Co$_4$Fe$_3$Ga in #123 | PBEsol | volume 11.1 Å³/atom
C$_4$N$_5$S$_3$ in #2 | r2SCAN+D3(BJ) | lattice constant a 4.155 Å | lattice constant b 8.404 Å | lattice constant c 9.910 Å | density 2.193 g/cm³ | mean distance to the nearest neighbour 1.427 Å | shortest distance from N to its first shell of neighbours 1.322 Å; vs experimental value: a = 4.446, b = 8.407, c = 9.671 Å (single crystal, 293 K, single-crystal X-ray diffraction, on the paper's own axes)